We ran r2SCAN+U on the (311) facet of spinel nickel germanate and found that its surface energy per unit area is 1.8 J m⁻². When La4AuTe3 [Cmmm] is calculated with r2SCAN+rVV10, the volume per atom is 33 Å³ per atom. We ran GGA-PBEsol on the (11-22) facet of Hf5Ge3 [P63/mcm] and found that its E_vac − E_F is 3.9 eV. We ran PET-MAD, by classical dynamics on MgAgSb (magnesium silver antimonide) [F-43m] (temperature: 800) and found that its mean CLTE, 300 K to 800 K (MD, universal potential) is 25.3 ppm/°C. When Ti3InO [Cmcm] is calculated with r²SCAN, the volume per atom is 15 Å³ per atom. We ran r2SCAN+U on Ba3CoO5 [I4/mcm] and found that its computed lowest direct bandgap is 0.98 eV. When Sr2O(CN2) [C2/c] is calculated with r²SCAN, the compression modulus is 60 GPa. We ran r2SCAN+rVV10 on Al2SnO4 [Ama2] and found that its volume per atom is 14 Å³ per atom. When Mn3Co8Si5 [Pm-3m] is calculated with r²SCAN, the mean linear thermal expansion coefficient at 300 K within the full quasi-harmonic approximation (r2SCAN) is 9.0 ppm/°C and the degree of cancellation of the positive thermal expansivity contribution by negative-γ phonon modes at T = 300 K (r2SCAN meta-GGA) is 0.00 %. When Ca3MnZr4F24 [Pm-3m] is calculated with r²SCAN, the volume per atom is 19 Å³ per atom. When W3O8 [Cmmm] is calculated with r²SCAN, the G is 143 GPa and the Young's modulus of elasticity is 369 GPa. We ran HSE on Na2O2 (sodium peroxide) [P-62m] and found that its computed E_g is 4.0 eV. When Mn2CoGa [Fm-3m] is calculated with r²SCAN, the D_calc is 7.61 g/cm³, the decomposition energy (negative if stable) is 8 meV/atom, the atomisation energy per atom is 3.77 eV per atom and the Fermi-level density of states is 0.40 per eV per atom. Experiment gives Rb2KScF6 (I4/m) a volume of 18.27 Å³/atom (240 K, diffraction). We ran r²SCAN on Rb2KScF6 [I4/m] and found that its volume per atom is 18 Å³ per atom. We ran r2SCAN+U on Cu2MnI4 [I-42m] and found that its D_calc is 5.00 g/cm³ and its decomposition energy (negative if stable) is 21 meV/atom. When HfCoSi3 [Cmmm] is calculated with PBEsol+DMFT at 600 K with a fixed double counting, paramagnetic, the DMFT spectral gap in the paramagnetic state is 0.0 eV, the DFT+DMFT mass enhancement factor is 1.10, the γ_DMFT per f.u. is 3.7 mJ/(mol K²), the largest equal-time local moment along one axis in DMFT is 1.28 μ_B and the DMFT long-time local moment along one axis in the paramagnetic state, maximum over sites is 0.00 μ_B. We ran r²SCAN on the (20-1) surface of Na4Sr2SiP4 [Cc] and found that its surface energy per unit area is 0.6 J m⁻². We ran G0W0 from HSE06 on CaHgZn2S4 [I-42m] and found that its minimum direct G0W0 band gap (HSE06 starting point) is 3.18 eV and its excess of the smallest direct quasiparticle bandgap over the fundamental one in one-shot GW from HSE06 is 0.00 eV. We ran r²SCAN on Ca4AsBr5 [C2/m] and found that its D_calc is 3.36 g/cm³, its decomposition energy (negative if stable) is 2 meV/atom and its atomisation energy per atom is 3.92 eV per atom. We ran r2SCAN+U on In3CrF6 [Pnnm] and found that its compression modulus is 28 GPa. When FeTiSbO6 [P42nm] is calculated with r2SCAN+U, the volume per atom is 11 Å³ per atom. When TiV2O4 [Fd-3m] is calculated with derived from the RPA on the spins' coupling (on r2SCAN+U's orbitals), the energy gain of the best antiparallel spin arrangement over parallel alignment in the random phase approximation is 196 meV per magnetic atom. When the (0001) surface of KNa2ScI6 [R3] is calculated with r2SCAN+rVV10, the surface energy per unit area is 0.1 J m⁻². We ran r2SCAN+U on SrMo2O4 [I41/amd] and found that its volume per atom is 14 Å³ per atom. We ran r²SCAN on NaBa2Al2H11 [I4/mmm] and found that its volume per atom is 14 Å³ per atom. When HfMnGe [P-62m] (transition: Curie) is calculated with r²SCAN, the energy cost of spin disorder is 200 meV per spin, the local magnetic moment ratio m_disordered/m_ordered is 97 % and the pressure change on spin disordering is -0.5 GPa. We ran r²SCAN on Sc3ZnC [Pm-3m] and found that its magnetic moment per atom is 0.2 μB/atom. We ran r²SCAN on DyPd15Sn4 [P4/mmm] and found that its volume per atom is 16 Å³ per atom. We ran r²SCAN on La8Ge5Se [I-4] and found that its enthalpy of formation is -1.1 eV per atom. When Y4Al2O [I4/mmm] is calculated with HSE, the computed E_g is 0.0 eV. When MoCoAs [Pnma] is calculated with r²SCAN, the maximum on-site magnetic moment is 0.72 μ_B, the μ_0M is 0.02 T and the absolute spin polarisation at the Fermi level is 37 %. When ordered Mg0.5Hg0.5GeAs2 [I-4] is calculated with HSE, the computed E_g is 0.7 eV.